Task: estimate the PBEsol result for the (010) surface of MgSi (space group P-1) (5.8 Å film).
Answer: density of states within about 0.2 eV of the Fermi level 0.309 states/eV per atom

Task: estimate the PBE result for the (111) surface of Mo (space group Im-3m) (6.3 Å film).
Answer: work function 3.92 eV
Experiment gives it a work function of 4.3 eV (single crystal, (111) face, thermionic emission).

Task: estimate the PBE result for Ca2F6Pb (space group P-3m1).
Answer: elastic constant C13 56.51 GPa, elastic constant C33 109.4 GPa and elastic constant C44 38.15 GPa

Q: What does r²SCAN give for a Pb atom occupying a Ga lattice site in Cu2GaInO4 (space group Pmma) (sublattice concentration 1/4)?
A: The lattice constant a is 11.53 Å, the lattice constant b is 3.226 Å, the lattice constant c is 5.559 Å, the mean distance from the doped site to its 6 nearest neighbours is 2.299 Å and the change in volume per atom is 5.295 %.

Q: What does HSE06@PBE give for a free-standing 2D crystal of GeS2Sn (space group P21/m) (1-layer slab)?
A: The electron affinity is 3.61 eV.

Task: estimate the PBE0 result for a neutral Cu interstitial in BaThBr6 (space group Pmma) (32-atom cell) (remark: doubtful: the k-mesh, or the interpolation on it, may be too coarse).
Answer: calculated widest gap near the Fermi level 2.938 eV

Task: estimate the revPBE result for the (110) chalcopyrite CuInS2 surface (slab thickness = 7.9 Å) (remark: doubtful: it includes the strain energy of another functional's geometry).
Answer: surface energy 0.30 J/m2

Task: estimate the PBE+D3(BJ) result for Bi2Te3 (space group R-3m).
Answer: volume 33.4 Å³/atom
Experiment gives Bi2Te3 (R-3m) a volume of 33.87 Å³/atom (diffraction).

Task: estimate the PBE+D3(BJ) result for a neutral Mo vacancy in WMoS4 (space group P-6m2) (under +3% of biaxial strain in the (0001) plane, 24-atom cell).
Answer: mean outward shift of the defect site's first shell of neighbours 0.031 Å and largest shift of a host atom 0.053 Å

Task: estimate the PBEsol result for a free-standing 2D crystal of BiSb3Se5Te.
Answer: energy of formation -0.22 eV/atom

Q: What does PBE give for AgF4Li3 (space group Im-3m) (remark: doubtful: the cell and its end members may not have kept one structure)?
A: The energy of mixing from AgF and LiF in the Pm-3m structure is 132.9 meV/atom.

Task: estimate the PBEsol result for O6SnSr2Ti (space group Fm-3m).
Answer: calculated band gap 3.04 eV

Q: What does SCAN give for a Zn atom occupying an Al lattice site in AlCTi2 MAX phase (doped with 25% zinc)?
A: The density of states within about 0.4 eV of the Fermi level is 0.437 states/eV per atom.

Task: estimate the r²SCAN result for the (110) C2TaTi surface (space group P4/mmm) (slab thickness = 8.8 Å).
Answer: work function 3.75 eV

Task: estimate the PBEsol result for the (111) β-Co surface (slab thickness = 4.0 Å).
Answer: net moment 1.68 μB/atom

Task: estimate the PBE+D3(BJ) result for HfS2Se2Ta (space group Pm).
Answer: energy of formation -1.22 eV/atom

Q: What does PBE give for HfO16Si6Ti (space group C2) (remark: doubtful: it includes the strain energy of another functional's geometry)?
A: The energy of formation is -2.89 eV/atom.

Q: What does HSE06@PBE give for a sheet of W2S3Te (space group Pmn21) (2 layers)?
A: The calculated smallest direct gap is 1.274 eV.

Task: estimate the LDA result for the (001) FeO3Si surface (space group C2/c) (slab thickness = 5.0 Å).
Answer: largest spin moment on one atom 3.758 μB

Q: What does r²SCAN give for the (10-10) GeSn surface (space group P63mc) (H-terminated 11.2 Å slab)?
A: The electron affinity is 3.82 eV.

Task: estimate the PBE result for a Cr atom occupying a Fe lattice site in FeIn2S4 (space group I41/amd) (sublattice concentration 1/4).
Answer: substitution energy 0.06 eV

Q: What does PBEsol give for the (10-10) wurtzite AlP surface (slab thickness = 10.0 Å)?
A: The ionization energy is 5.71 eV.

Q: What does PBE give for Ge2Li2NbO10Ta (space group P21/m) (remark: doubtful)?
A: The mean electron mass is 2.48 m_e.

Task: estimate the PET-MAD-S 1.6 (machine-learned potential) result for I3SrTl (space group Cmcm).
Answer: volume 43.3 Å³/atom

Q: What does PBE give for the (100) surface of Mo2CoS4 (space group C2/m) (11.3 Å film)?
A: The density of states within about 0.2 eV of the Fermi level is 0.626 states/eV per atom.

Q: What does MACE-MPA-0 (machine-learned potential) give for the (001) rock-salt CGe surface (space group Fm-3m) (slab thickness = 4.3 Å)?
A: The surface energy is 0.15 J/m2.

Q: What does SevenNet-0 (machine-learned potential) give for a neutral Al vacancy in a sheet of AlN (32-atom cell, Al-rich)?
A: The defect formation energy is 8.73 eV.

Task: estimate the PET-MAD-S 1.6 (machine-learned potential) result for CGeSi2 (space group P-4m2).
Answer: shear modulus (Hill average) 73.85 GPa, Young's modulus (Hill average) 184.8 GPa, Poisson's ratio (Hill average) 0.251, longitudinal speed of sound in a polycrystal 7.542 km/s, transverse speed of sound in a polycrystal 4.348 km/s and elastic Debye temperature 583.2 K

Task: estimate the optB88-vdW result for a Cl atom occupying a Te lattice site in HfTe2 (space group P-3m1) (sublattice concentration 1/18).
Answer: density of states within about 0.4 eV of the Fermi level 0.284 states/eV per atom

Task: estimate the PBE result for a slab cut parallel to the (111) plane of Mg3Sc (about 8 Å thick, with platinum in place of the outermost magnesium).
Answer: work function 3.74 eV

Q: What does BLYP give for sulvanite Cu3S4V (space group P-43m)?
A: The calculated band gap is 0.94 eV.
Experimentally, it has a band gap of 1.55 eV (powder, optical spectroscopy).

Task: estimate the HSE06@PBE result for Cd4S3Se (space group P-43m).
Answer: calculated band gap 1.85 eV